Calculated properties

* Ga2S3 (digallium trisulfide) in Cmc2_1, no. 36: r2SCAN+rVV10 bulk elastic modulus 38 GPa [experimental value: Ga2S3 (Cc): bulk modulus = 49 GPa (powder, high-pressure X-ray diffraction data of Lai et al.)]
* GaGeTe in R-3m: an optimally tuned hybrid (PBE-based) tuned short-range exact-exchange mixing parameter 25.8 %, Wannier function spread (tuning orbital) 2.48 Å²